Simulation summary

When orthorhombic Ag3Pd11Si6 (Pmc2_1) (spin-restricted) is calculated with r²SCAN, the volume is 14.7 Å³ per atom.

When monoclinic Nb2RuSr2KO9 (P2/m) is calculated with PBEsol, the volume is 12.5 Å³ per atom.

When tetragonal MoCoNiS4 (I-42d) is calculated with r²SCAN+rVV10, the volume is 15.4 Å³ per atom.

We ran r²SCAN on V5Au2Ge (I4/mcm) and found that its volume is 15.3 Å³ per atom.

We ran HSE06 on orthorhombic AuKCl4 (Cmcm) and found that its volume is 32.9 Å³ per atom. Experiment gives AuKCl4 (P21/c) a volume of 27.61 Å³/atom (diffraction).

We ran r²SCAN on monoclinic Al5Mo3Ti2 (P2_1/m) and found that its volume is 15.3 Å³ per atom.

We ran HSE06 on orthorhombic Mn2SiO4 (Fddd) and found that its volume is 11.3 Å³ per atom. Measurements on Mn2SiO4 (Pnma) find a volume of 11.62 Å³/atom (diffraction).

When orthorhombic Pd5Te3 (Pmmn) is calculated with r²SCAN+rVV10, the volume is 19.9 Å³ per atom.

We ran PBEsol on rhombohedral Sn2Sr (R-3m) and found that its volume is 32.7 Å³ per atom.

When CaCl2F8 (P4/mcc) is calculated with r²SCAN+rVV10, the volume is 15.1 Å³ per atom.

We ran r²SCAN on orthorhombic Y2Si5 (Pmmn) and found that its volume is 19.6 Å³ per atom.

When orthorhombic SnSr3O4 (Pbcm) is calculated with r²SCAN, the volume is 17.3 Å³ per atom.

When SrTl2 (P63/mmc) is calculated with r²SCAN, the volume is 31.4 Å³ per atom. Experimentally, it has a volume of 30.53 Å³/atom (diffraction).

When monoclinic AuSbF2 (C2/m) is calculated with r²SCAN+rVV10, the volume is 18.5 Å³ per atom.

We ran r²SCAN on monoclinic TlVH (P2_1/m) and found that its volume is 14.9 Å³ per atom.

We ran r²SCAN on monoclinic NbTi2NiN5 (Cm) and found that its volume is 11.3 Å³ per atom.

We ran PBEsol on orthorhombic AlMn2YC (Cmcm) and found that its volume is 13.9 Å³ per atom.

We ran HSE06 on monoclinic Fe2Zn3GeS8 (Pc) and found that its volume is 21.4 Å³ per atom.

We ran r²SCAN on BaRe4O12 (Im-3m) and found that its volume is 13.1 Å³ per atom.

When alpha-FeBiO3 is calculated with r²SCAN+rVV10, the volume is 12.2 Å³ per atom. Measurements on it find a volume of 12.40 Å³/atom (10 K, diffraction).

We ran r²SCAN+U+rVV10 on triclinic HfNiBi2O6 (P-1) and found that its volume is 14.5 Å³ per atom.

When zinc-blende LiCl is calculated with r²SCAN+rVV10, the volume is 20.1 Å³ per atom. As measured, LiCl (Fm-3m) has a volume of 17.00 Å³/atom (diffraction).

When monoclinic ScLaSr2O5 (C2/c) is calculated with r²SCAN, the volume is 15.5 Å³ per atom.

We ran r²SCAN+rVV10 on monoclinic RuCo2Sb4 (P2_1/c) and found that its volume is 18.8 Å³ per atom.